First-principles data

Crystal	Symmetry	System	Theory	Remark	Atomic volume [Å³/atom]	observed
triclinic In2GaAs2Sb	P1, #1	-	DFT-PBEsol	doubtful: it relaxed to a cell whose proportions differ from the given one's by over 8%	28.2	-
AuCuGa2Se4	I-4	-	CAM-B3LYP	-	23.6	-
CsCl-type TiCu	-	-	SevenNet-0 (machine-learned potential)	-	14.6	TiCu (P4/mmm): volume 14.08 Å³/atom (diffraction)
tetragonal BaPtSn2Si	I4mm, #107	-	MS1	-	24.1	-
Ba2Zn4Al2SiGe	Amm2	-2.25% uniaxial strain along [001]	DFT-PBEsol	-	20.8	-
SrAlGaPo4	I222	-	PET-MAD-S 1.6+D3(BJ) (machine-learned potential)	-	34.9	-
Ag2ZnSiS2Te2	Fmm2	-	DFT-r2SCAN	-	25.2	-
rhombohedral In3AlAs3Sb	R3m, #160	-	vdW-DF2	-	32.3	-
rhombohedral KBr2	R-3m, #166	-	MACE-MPA-0+D3(BJ) (machine-learned potential)	-	43.4	-
tetragonal HgZn4Te5	I-4m2, #119	-	SevenNet-0 (machine-learned potential)	-	30.9	-
Zr3TiS8	R-3m	-	DFT-HSE06	-	22.7	-
La6FeRuBi2	R3m	-	DFT-HSE06	-	30.7	-
rock salt scandium monoselenide	Fm-3m, #225	biaxial ε_∥ = +1.5%, (110) plane	DFT-PBEsol	-	20.0	unstrained ScSe (Fm-3m): volume 20.09 Å³/atom (diffraction)
trigonal TaZr2S6	P-3m1, #164	-	HSE06+D3(BJ)	-	20.1	-
rhombohedral OsGaCl6	R-3m, #166	-	PET-OMat-S (machine-learned potential)	not the ground state	36.8	-
tetragonal La2NiPd	P4/mmm, #123	-	mBEEF	-	23.0	-
Cd2HgSeTe2	Imm2	-	DFT-r2SCAN	-	33.3	-
orthorhombic MgRuGa	Pmmm, #47	-	SevenNet-l3i5 (machine-learned potential)	-	19.6	-
triclinic Ga4Te3Se3	P1, #1	at p = 2 GPa	DFT-PBEsol	-	26.1	-
tetragonal CoNiGa2	P4/mmm, #123	-	DFT-PBEsol	-	11.7	-
cubic magnesium iron hydride	Fm-3m, #225	at p = 20 GPa	DFT (LDA)	-	5.8	Mg2FeH6 (Fm-3m) at ambient pressure: volume 7.38 Å³/atom (diffraction)
L12 FePd3	-	at p = 10 GPa	DFT-HSE06	-	13.8	-
tetragonal Sc2AlN3	I4/mmm, #139	biaxial ε_∥ = +2%, (001) plane	MACE-MPA-0 (machine-learned potential)	-	11.0	-
orthorhombic Cu2SiSe3	Imm2, #44	at p = 0.5 GPa	DFT-PBEsol	-	20.2	-
TiPdAu	I4mm	-	DFT-r2SCAN	-	16.0	-
rhombohedral Na2SnGeBr6	R3, #146	-	DFT-PBEsol	-	30.7	-
trigonal ScMn3Pb2	P-3m1, #164	-	DFT-PBEsol	not the ground state	17.9	-
tetragonal Sc2Ag4Cu2B	I4/mmm, #139	-	DFT-r2SCAN	-	16.0	-
monoclinic lead sulfide	P2_1/m, #11	at p = 6 GPa	DFT (LDA)	-	23.6	PbS (Fm-3m) at ambient pressure: volume 26.06 Å³/atom (250 K, diffraction)
AcInTe2	P21/m	-	DFT-r2SCAN	-	34.3	-
orthorhombic Na3SbS2Se2	Fmm2, #42	-	DFT-PBEsol	-	24.2	-
tetragonal V2Ir3Mg	P4/mmm, #123	-	SevenNet-l3i5 (machine-learned potential)	-	14.6	-